DFT results

Ga₂Al₄PAs₅ (space group Cm, monoclinic), neutral v_Al (site 4 of 4), 36-site supercell, all Δμ = 0 relative to the elemental phases; DFT-r2SCAN (remark: doubtful: it includes the strain energy of another functional's geometry); E_f: 4.56 eV
SnGeSSe (space group Pm, monoclinic), two-dimensional (2D) nanosheet, 4-layer stack; DFT (LDA) (remark: doubtful); EA: 4.54 eV
MnP-type NiSi (space group Pnma), (001) surface, 5.6 Å film; DFT (LDA); surface energy per unit area: 2.46 J/m^2
SiGe₇ (space group P4̄3m, cubic); DFT-PBE; calculated energy separation between the highest filled and lowest empty states: 0.000 eV
CuO, (101) slab, around 8 angstroms thick, outermost oxygen swapped out for sulfur; DFT-PBEsol; density of states within about 0.2 eV of the Fermi energy: 0.432 states/eV per atom; spin polarisation near the Fermi level: 5.96 %; highest spin magnetic moment among all atomic sites: 0.311 μ_B
HfTaTiRuO8 (space group P-1); DFT-PBEsol; density of states within about 0.4 eV of the Fermi energy: 0.354 states/eV per atom; spin polarisation near the Fermi level: -62.90 %; highest spin magnetic moment among all atomic sites: 0.794 μ_B
PdNiGe2 (space group P21/m), (010) surface, 5.2 Å film; DFT-PBE (remark: doubtful); density of states within about 0.2 eV of the Fermi energy: 0.406 states/eV per atom
Sn₂SeTe (100) surface (space group C2/m, monoclinic), 7.1 Å thin film; PET-OMat-S (machine-learned potential); surface energy per unit area: 0.27 J/m^2
BiSbSeTe₂ (space group P2₁/m, monoclinic), two-dimensional (2D) nanosheet, 2-layer stack; SevenNet-0+D3(BJ) (machine-learned potential); cleavage energy Ecl: 0.40 J/m^2
Li₄MgHg₂Ge (space group R3m, rhombohedral), neutral v_Li (next to 3 Ge, 4 Hg, 4 Li and 3 Mg), 32-site supercell, all Δμ = 0 relative to the elemental phases; vdW-DF (remark: doubtful: it includes the strain energy of another functional's geometry); E_f: 0.85 eV
Sc₃In₂AlN₆ (100) surface (space group C2/m, monoclinic), 9.5 Å thin film; revPBE; EA: 3.11 eV
YTaO₄ (100) surface (space group I4̄m2, tetragonal), 4.0 Å thin film; DFT-HSE06; calculated minimum direct band gap: 6.255 eV [observed: bulk YTaO4 (C2/c): band gap = 5.0 eV (transmittance)]
Si₅GeN₈ (space group Pm, monoclinic), neutral v_N (site 5 of 8), 28-site supercell, all Δμ = 0 relative to the elemental phases; PET-OMat-S (machine-learned potential); E_f: 4.87 eV
TaMoSe4 (space group Cm), sheet, 2 layers; DFT-r2SCAN; vacuum work function: 5.61 eV
Nb₂TaMoS₄Se₄, two-dimensional (2D) nanosheet; WC; density of states within about 0.4 eV of the Fermi energy: 0.580 states/eV per atom
WSTe (space group R3m); DFT-HSE06; calculated electronic band gap: 0.94 eV